When Cl substituting for F in MgTl2MnF6 (Fm-3m) (1 in 18) is calculated with HSE, the theoretical largest energy gap near the Fermi level is 4.169 eV, the theoretical ε(lowest unoccupied) − ε(highest occupied) is 4.169 eV, the total spin moment ms of the cell is 15 μ_B and the largest atomic spin magnetic moment is 4.502 μ_B.
When a substitutional phosphorus impurity at the sulfur site (site 3 of 3) in rhombohedral Zn₆S₅Te (R3, no. 146) (1 in 20) is calculated with AK13, the theoretical largest energy gap near the Fermi level is 2.782 eV and the theoretical ε(lowest unoccupied) − ε(highest occupied) is 0.000 eV.
We ran WC on a substitutional tellurium impurity at the selenium site in a sheet of Mg₂SeI₂ (1 in 7) and found that its theoretical largest energy gap near the Fermi level is 2.657 eV and its theoretical ε(lowest unoccupied) − ε(highest occupied) is 2.657 eV.
We ran HSE on trigonal HgCd₅S₃Se₃ (P3m1, no. 156) and found that its theoretical largest energy gap near the Fermi level is 1.052 eV and its theoretical ε(lowest unoccupied) − ε(highest occupied) is 1.052 eV.
When a substitutional bromine impurity at the tellurium site in kesterite-type ZnCu₂GeTe₄ (1 in 16) is calculated with vdW-DF-C09, the theoretical largest energy gap near the Fermi level is 0.451 eV and the theoretical ε(lowest unoccupied) − ε(highest occupied) is 0.000 eV.
We ran GGA-PBEsol on a substitutional germanium impurity at the titanium site in anatase (titania) (1 in 18) and found that its theoretical largest energy gap near the Fermi level is 2.199 eV and its theoretical ε(lowest unoccupied) − ε(highest occupied) is 2.199 eV. In experiments on undoped TiO2 (anatase, I41/amd), the band gap is 3.23 eV.
We ran DD-r2SCANH on triclinic NbSe₂ICl (P-1, no. 2) and found that its theoretical largest energy gap near the Fermi level is 2.110 eV and its theoretical ε(lowest unoccupied) − ε(highest occupied) is 2.110 eV.
When a substitutional zinc impurity at the mercury site in monoclinic HgCu₂SiSeTe₃ (Cm, no. 8) (1 in 4) is calculated with r²SCAN, the theoretical largest energy gap near the Fermi level is 0.217 eV and the theoretical ε(lowest unoccupied) − ε(highest occupied) is 0.217 eV.
We ran r²SCAN on RbSn2Cl5 (Fmmm) and found that its theoretical largest energy gap near the Fermi level is 3.284 eV and its theoretical ε(lowest unoccupied) − ε(highest occupied) is 3.284 eV.
We ran r2SCAN+rVV10 on a neutral tin antisite on the sulfur site (next to 5 Pb) in orthorhombic SnPb₃S₄ (Amm2, no. 38) (24-atom cell) and found that its theoretical largest energy gap near the Fermi level is 0.221 eV and its theoretical ε(lowest unoccupied) − ε(highest occupied) is 0.000 eV.
When a sheet of MgSn4ZnO6 is calculated with HSE, the theoretical largest energy gap near the Fermi level is 3.255 eV and the theoretical ε(lowest unoccupied) − ε(highest occupied) is 3.255 eV.
When a substitutional yttrium impurity at the scandium site (site 2 of 2) in monoclinic Al₂ScN₃ (Cm, no. 8) (1 in 6) is calculated with HSE, the theoretical largest energy gap near the Fermi level is 4.602 eV and the theoretical ε(lowest unoccupied) − ε(highest occupied) is 4.602 eV.
When triclinic Na₂SVO₄F₃ (P-1, no. 2) is calculated with HSE (remark: doubtful), the theoretical largest energy gap near the Fermi level is 3.321 eV.
We ran HISS on a neutral indium antisite on the bromine site (4-fold site) in monoclinic InSrClBr₂ (P2₁/m, no. 11) (30-atom cell) (remark: doubtful: the cell, or its vacuum, may be too small for this result) and found that its theoretical largest energy gap near the Fermi level is 1.051 eV and its theoretical ε(lowest unoccupied) − ε(highest occupied) is 0.649 eV.
When a substitutional arsenic impurity at the tellurium site (6-fold site) in orthorhombic MnCaBaTe₃ (Cmcm, no. 63) (1 in 18) is calculated with HISS (remark: not the ground state), the theoretical largest energy gap near the Fermi level is 1.895 eV, the total spin moment ms of the cell is 29 μ_B and the largest atomic spin magnetic moment is 4.605 μ_B.
When a neutral selenium vacancy (next to 1 Pd and 2 Sn) in monoclinic SnPdSe₄ (C2/m, no. 12) (36-atom cell) is calculated with HSE06+D3(BJ), the theoretical largest energy gap near the Fermi level is 0.478 eV and the theoretical ε(lowest unoccupied) − ε(highest occupied) is 0.478 eV.
When a neutral sodium vacancy (site 1 of 2) in monoclinic SnCdNa₂O₄ (P2/m, no. 10) (32-atom cell) is calculated with HLE17, the theoretical largest energy gap near the Fermi level is 2.278 eV and the theoretical ε(lowest unoccupied) − ε(highest occupied) is 0.000 eV.
When P substituting for N (site 3 of 4) in Sc6GaN7 (I4/mmm) (7.14% P) is calculated with HISS+SOC (remark: doubtful: the cell isn't fully relaxed), the theoretical largest energy gap near the Fermi level is 0.523 eV and the theoretical ε(lowest unoccupied) − ε(highest occupied) is 0.523 eV.
When a substitutional tellurium impurity at the antimony site in triclinic ordered InP₀.₇₅Sb₀.₂₅ (P1, no. 1) (1 in 4) is calculated with r2SCAN+D3(BJ), the theoretical largest energy gap near the Fermi level is 0.360 eV and the theoretical ε(lowest unoccupied) − ε(highest occupied) is 0.000 eV.
When a substitutional aluminum impurity at the silicon site in orthorhombic K₂SiAs₂ (Ibam, no. 72) (1 in 10) is calculated with GGA-PBEsol, the theoretical largest energy gap near the Fermi level is 0.996 eV and the theoretical ε(lowest unoccupied) − ε(highest occupied) is 0.000 eV.
When wurtzite ZnTe (P63mc) is calculated with LDA, the theoretical largest energy gap near the Fermi level is 1.057 eV and the theoretical ε(lowest unoccupied) − ε(highest occupied) is 1.057 eV. Experimentally, ZnTe (P63mc) has a band gap of 2.3 eV (nanostructure, micro-photoluminescence of single nanowires at room temperature).
When a substitutional scandium impurity at the barium site in rhombohedral TaLaBa₂O₆ (R-3, no. 148) (1 in 8) is calculated with DSH, the theoretical largest energy gap near the Fermi level is 4.117 eV, the theoretical ε(lowest unoccupied) − ε(highest occupied) is 2.040 eV, the total spin moment ms of the cell is 1 μ_B and the largest atomic spin magnetic moment is 0.342 μ_B.
When a neutral Al vacancy (site 1 of 2) in GaAl3N4 (P-4m2) (32-atom cell) is calculated with HSE, the theoretical largest energy gap near the Fermi level is 2.701 eV and the theoretical ε(lowest unoccupied) − ε(highest occupied) is 0.000 eV. In experiments on Al0.75Ga0.25N (alloy, wurtzite, P63mc), the band gap is 5.25 eV (film, 300 K, deep-UV photoluminescence).
We ran HSE on a substitutional germanium impurity at the bismuth site (site 1 of 2) in orthorhombic Bi₂Sr₂O₅ (Pnma, no. 62) (1 in 8) and found that its theoretical largest energy gap near the Fermi level is 1.347 eV, its theoretical ε(lowest unoccupied) − ε(highest occupied) is 1.347 eV, its total spin moment ms of the cell is 1 μ_B and its largest atomic spin magnetic moment is 0.121 μ_B.